PBEsol run on AlAs₃Ga₂ in No. 44, biaxially strained by +0.8% in the (001) plane finished: lattice constant a = 4.060 Å, lattice constant b = 12.16 Å, lattice constant c = 5.637 Å, density = 4.667 g/cm³, mean distance to the nearest neighbour = 2.467 Å, shortest distance from Al to its first shell of neighbours = 2.465 Å
PBE+U run on Ca₂CdCrO₅ in No. 9 finished: computed gap between filled and empty bands at the mesh's k-points, which can be wider than the band gap (0 if under 0.1 eV) = 0.00 eV
PBEsol run on NbTiSi4 in Amm2 finished: density = 4.912 g/cm³, mean distance to the nearest neighbour = 2.502 Å, lattice constant a = 3.578 Å, lattice constant b = 3.523 Å, lattice constant c = 13.58 Å, mean distance from the Nb site to its 10 nearest neighbours = 2.697 Å
HSE06 run on CaO₆Sn₂Sr in No. 44 finished: computed band gap = 3.65 eV
PBE run on wurtzite TeZn, biaxially strained by +0.5% in the (0001) plane (remark: doubtful) finished: static dielectric constant = 11.7 [measured: unstrained TeZn (cubic, F-43m): static permittivity = 10.4 (300 K)]
PBE run on Co₂GeSi in No. 4 finished: shortest distance from Si to its first shell of neighbours = 2.326 Å, longest distance from Si to its first shell of neighbours = 2.847 Å
HSE06@PBE run on BaCs₂I₆Sn in No. 83, biaxially strained by +0.5% in the (001) plane finished: computed band gap = 2.16 eV
PBE run on HfO₈Si₂Sn in No. 119, biaxially strained by -2.4% in the (001) plane finished: lattice constant a = 6.450 Å, lattice constant c = 6.157 Å, density = 6.242 g/cm³, mean distance to the nearest neighbour = 1.708 Å, shortest distance from Si to its first shell of neighbours = 1.632 Å, longest distance from Si to its first shell of neighbours = 1.640 Å
PBEsol run on AlCu₂O₄Sc in No. 187, biaxially strained by +3% in the (112̄0) plane finished: energy relative to the unstrained cell = 22.43 meV/atom, mean in-plane stress, positive in tension = 10.47 GPa
PBEsol run on BaSnO3 in Pm-3m, on the lattice of SrSnO3 (remark: without LO-TO splitting) finished: highest zone-center phonon = 685 cm-1 [measured: BaSnO3 (cubic perovskite, Pm-3m): highest zone-centre phonon = 723 cm⁻¹ (single crystal, LO3 mode, flux-grown, far-IR spectroscopy)]
LDA (VWN) run on HfSi₅W₃ in No. 8 finished: computed band gap = 0.00 eV
PBEsol run on LaScTa2O8 in P2, on the lattice of YScTa2O8 finished: computed smallest direct gap = 4.018 eV
optB88-vdW run on MoS₄Ti in No. 187, P = 0.5 GPa finished: density of states at the Fermi level = 0.201 states/eV per atom
PBEsol run on BaPI in Cc, +1.2% biaxial strain in the (100) plane finished: energy relative to the unstrained cell = 0.461 meV/atom, mean in-plane stress, positive in tension = 0.189 GPa
PBE+D3(BJ) run on ScSe₂TaTe₂ in No. 156, [112̄0] axis strained uniaxially by +1% finished: energy relative to the unstrained cell = 0.377 meV/atom, uniaxial stress, positive in tension = 0.558 GPa
RPBE run on AlGaN₂ in No. 156 finished: volume = 11.4 Å³/atom
HSE06@PBE run on Cd₂Cl₃Ge₂N₃ in No. 146 finished: computed band gap = 2.13 eV
rev-vdW-DF2 run on MoSe₄W in No. 164 finished: computed band gap = 0.83 eV [measured: Mo0.5W0.5Se2 (monolayer, P63/mmc): optical gap = 1.57 eV (monolayer, 300 K, photoluminescence)]
PBEsol run on tetragonal Ruddlesden-Popper Hf₂O₇Sr₃ in No. 139, [110] axis strained uniaxially by -1% finished: lattice constant a = 4.074 Å, lattice constant c = 20.81 Å, density = 7.035 g/cm³, mean distance to the nearest neighbour = 2.172 Å, shortest distance from Hf to its first shell of neighbours = 2.038 Å, longest distance from Hf to its first shell of neighbours = 2.073 Å
PBE+D3(BJ) run on N₂SnZn in No. 160 finished: lowest optical phonon at the zone centre (negative if imaginary) = 90.17 cm⁻¹
PBEsol run on B₃InSb₄ in No. 215 finished: bulk modulus = 79 GPa
PET-OMat-S (machine-learned potential) run on Al₄Mg in No. 166 finished: lowest optical phonon at the zone centre (negative if imaginary) = 92.81 cm⁻¹
PBEsol run on Al₃GaO₆ in No. 146, [112̄0] axis strained uniaxially by +1% (remark: doubtful) finished: hole mass (harmonic mean over directions) = 1.701 m_e
PET-OMAD-S (machine-learned potential) run on Hf₃O₈Zr in No. 121, biaxially strained by -2.4% in the (100) plane finished: volume = 10.5 Å³/atom
r2SCAN run on rock salt AgBr, biaxially strained by +0.5% in the (111) plane finished: computed smallest direct gap = 3.143 eV [measured: unstrained AgBr (phase not stated): smallest direct gap = 4.44 eV (4.2 K, exciton peak plus binding energy, optical absorption)]
PBE run on InO₃Sc in No. 155, biaxially strained by -3% in the (0001) plane finished: lattice constant a = 5.287 Å, lattice constant c = 15.06 Å, density = 5.676 g/cm³, mean distance to the nearest neighbour = 2.084 Å, shortest distance from O to its first shell of neighbours = 2.059 Å, longest distance from O to its first shell of neighbours = 2.270 Å
r2SCAN run on Hf2TiGeO8 in P2, +1.5% uniaxial strain along [001] (remark: doubtful) finished: electron effective mass = 1.29 m_e
rev-vdW-DF2 run on Cd₄SSeTe₂ in No. 6 finished: lattice constant a = 4.209 Å, lattice constant b = 4.185 Å, lattice constant c = 11.56 Å, density = 6.653 g/cm³, mean distance to the nearest neighbour = 2.762 Å, β of the conventional cell = 90.02 °
LDA run on Sb4Se3Te3 in Pm, -1% uniaxial strain along [100] finished: energy relative to the unstrained cell = 0.289 meV/atom, uniaxial stress, positive in tension = -0.328 GPa
HSE06@PBE run on Ge₃O₈Si in No. 5, biaxially strained by +1.6% in the (010) plane finished: computed smallest direct gap = 5.476 eV
MACE-MPA-0 (machine-learned potential) run on GeSnSTe in R3m finished: volume = 27.4 Å³/atom
PET-MAD-S 1.6 (machine-learned potential) run on S₈Sn₃Ti in No. 166, [112̄0] axis strained uniaxially by +3% finished: volume = 23.2 Å³/atom